DFT results

[optB86b-vdW] BiZnO₂Br [P4mm]: V/N = 19.1 Å³ per atom
[r2SCAN+rVV10] Ag₂HgSiTe₄ [Pmn2₁]: net magnetic moment μ = 0.00 μ_B/atom
[r2SCAN+rVV10] NiAs-type CrSe [P63/mmc]: density ρ = 5.72 g/cc, ΔE vs. competing phases = 42 meV atom⁻¹, cohesive energy of the solid = 3.91 eV per atom, DOS(E_F) = 0.31 per eV per atom; vs lab value: density = 6.1 g/cm³ (hexagonal, 298 K)
[r2SCAN+rVV10] Li₂ZnCl₄ (lithium zinc chloride) [Fd3̄m]: V/N = 19.2 Å³ per atom; vs lab value: volume = 19.77 Å³/atom (diffraction)
[r2SCAN meta-GGA] RbLi2Br3 [Cmc21]: calculated bandgap = 4.96 eV
[r2SCAN meta-GGA] Sc₂CoIn [P4/mmm]: E_form = -0.47 eV per atom
[r2SCAN+rVV10] RbNiO₂ [C2/m]: E_form = -1.34 eV per atom
[r2SCAN meta-GGA] PdPtF₆ [R3̄]: shear modulus G = 22 GPa, Young's modulus E = 56 GPa
[HSE06 hybrid DFT] PbGeS3 [P21/c]: calculated E_g^dir = 2.88 eV; vs lab value: band gap = 2.4 eV (monoclinic)
[r2SCAN+U] CoAlCr2O6 [R3]: calculated E_g^dir = 2.25 eV
[r2SCAN+rVV10] aravaipaite (Pb₃AlF₉·H₂O) [P1̄]: V/N = 12.6 Å³ per atom; vs lab value: volume = 13.00 Å³/atom (diffraction)
[r2SCAN+rVV10] CsMn₂Cd₂As₃ [P6₃/mmc]: V/N = 25.7 Å³ per atom
[DFT (PBE)] Cr₃Ga [Pm3̄n]: E_form = -0.04 eV per atom; vs lab value: formation enthalpy = -47.1 kJ/mol, or -0.122 eV per atom (give or take 0.019, by high-temperature direct synthesis calorimetry)
[r2SCAN+U] CoCrCl₄ [Fdd2]: calculated E_g^dir = 1.28 eV
[r2SCAN+U] La4Fe3O12 [P-1]: calculated E_g^dir = 0.29 eV
[r2SCAN meta-GGA] TiW3O8 [P1]: bulk modulus B = 274 GPa
[r2SCAN+U] VSbO₅ [Cc]: density ρ = 5.51 g/cc, ΔE vs. competing phases = 37 meV atom⁻¹
[r2SCAN+U] Li₅CuFeCl₈ [Immm]: E_form = -1.64 eV per atom
[r2SCAN meta-GGA] platinum cobalt oxide delafossite: shear modulus G = 117.8 GPa, Young's modulus E = 308 GPa
[r2SCAN meta-GGA] ZrTiOs₂ [Fm3̄m]: V/N = 16.1 Å³ per atom
[r2SCAN+rVV10] CuCdSCl [P2/m]: V/N = 20.9 Å³ per atom
[HSE06 hybrid DFT] RbSrYF₆ [P6̄]: V/N = 14.7 Å³ per atom
[r2SCAN meta-GGA] Ba2(SeO3)(SeO4) [P21/m]: electronic contribution to the dielectric constant from r2SCAN = 3.03
[r2SCAN+rVV10] Rb₂Tl₂Al₃F₁₃ [P2₁/m]: shear modulus G = 18.7 GPa, Young's modulus E = 46.6 GPa